Simulation summary

Q: What does GAM give for Li<sub>3</sub>AsO<sub>4</sub> (I-42m, tetragonal)?
A: The E<sub>f</sub> is -1.76 eV/atom.
Measurements on Li3AsO4 (Pmn21) find a formation enthalpy of -1702 kJ/mol (298 K, Barin's thermochemical tables).

Task: estimate the rSCAN result for InNaCs<sub>2</sub>Br<sub>4</sub> (P2/m, monoclinic) (remark: doubtful: it includes the strain energy of another functional's geometry).
Answer: E<sub>f</sub> -1.66 eV/atom

Task: estimate the r2SCAN result for Zn<sub>3</sub>Ca<sub>2</sub>Se<sub>4</sub>Te (R3m, rhombohedral).
Answer: E<sub>f</sub> -1.12 eV/atom

Task: estimate the r2SCAN result for In4NP2As (Pm).
Answer: E<sub>f</sub> -0.20 eV/atom

Q: What does r2SCAN give for Al<sub>2</sub>Te<sub>3</sub> (I4<sub>1</sub>md, tetragonal)?
A: The E<sub>f</sub> is -0.55 eV/atom.
Experimentally, Al2Te3 (phase not stated) has a formation enthalpy of -76.2 kcal/mol (298 K, calorimetry).

Task: estimate the PBEsol result for Rh<sub>3</sub>MgB (Pm-3m, cubic).
Answer: E<sub>f</sub> -0.38 eV/atom

Q: What does HSE06 give for WSnS<sub>2</sub>Se<sub>2</sub> (P-6m2, hexagonal) (remark: doubtful: it includes the strain energy of another functional's geometry)?
A: The E<sub>f</sub> is -0.31 eV/atom.

Task: estimate the LDA result for BiTlTe<sub>2</sub> (R3m, rhombohedral).
Answer: E<sub>f</sub> -0.24 eV/atom